Calculated properties

At the CAM-B3LYP level, rhombohedral GdKTe$_2$ (No. 166) shows a computed energy gap of 4.44 eV.

At the HSE06 hybrid DFT level, InB6As3Sb4 (R3m) shows a computed energy gap of 0.00 eV.

At the HSE03 level, cubic cadmium monoxide (CdO) (No. 225) (+0.75% uniaxial strain along [001]) shows a computed energy gap of 0.62 eV. As measured, unstrained CdO (Fm-3m) has a band gap of 0.8 eV.

At the HISS level, orthorhombic AlNiAuMn (No. 47) (on the lattice of MnRhNiAl) (remark: doubtful: it relaxed to a cell whose proportions differ from the given one's by over 8%) shows a computed energy gap of 0.00 eV.

According to r²SCAN-L, trigonal TlBaO$_6$I (No. 149) has a computed energy gap of 1.84 eV.

At the r2SCAN meta-GGA level, trigonal Zn$_5$CdS$_5$Se (No. 156) shows a computed energy gap of 1.83 eV.

According to DSH, rhombohedral ZnBaGe$_2$O$_6$ (No. 148) has a computed energy gap of 6.57 eV.

At the DFT (PBEsol) level, MgFe2O3 (Immm) (on the lattice of MgCu2O3) shows a computed energy gap of 0.00 eV.

According to r2SCAN meta-GGA, tetragonal PdPtCo$_2$ (No. 123) (+1% uniaxial strain along [001]) has a computed energy gap of 0.00 eV.

According to HSE06 hybrid DFT, Ti2Nb3Cu5 (P4/mmm) has a computed energy gap of 0.00 eV.

At the HISS level, tetragonal Rh$_8$Ge (No. 139) (-1.5% biaxial strain in the (110) plane) shows a computed energy gap of 0.00 eV.

At the r²SCANh level, rhombohedral Al$_7$PBi$_2$Sb$_4$ (No. 160) shows a computed energy gap of 0.58 eV.

According to HSE06+D3(BJ), triclinic elemental sulfur (S) (No. 2) (at 0.5 GPa) has a computed energy gap of 3.25 eV. Experimentally, S (orthorhombic, Fddd) at ambient pressure has a band gap of 2.6 eV.

At the mBEEF level, cubic CoFeTaTi (No. 216) (-2% biaxial strain in the (001) plane) shows a computed energy gap of 0.00 eV.

At the DD-RSH-CAM level, orthorhombic SnH$_3$Cl (No. 36) shows a computed energy gap of 7.56 eV.

At the HSE06 hybrid DFT level, LiNbO2 (P63/mmc) (-3.6% uniaxial strain along [11-20], other dimensions held) shows a computed energy gap of 2.32 eV.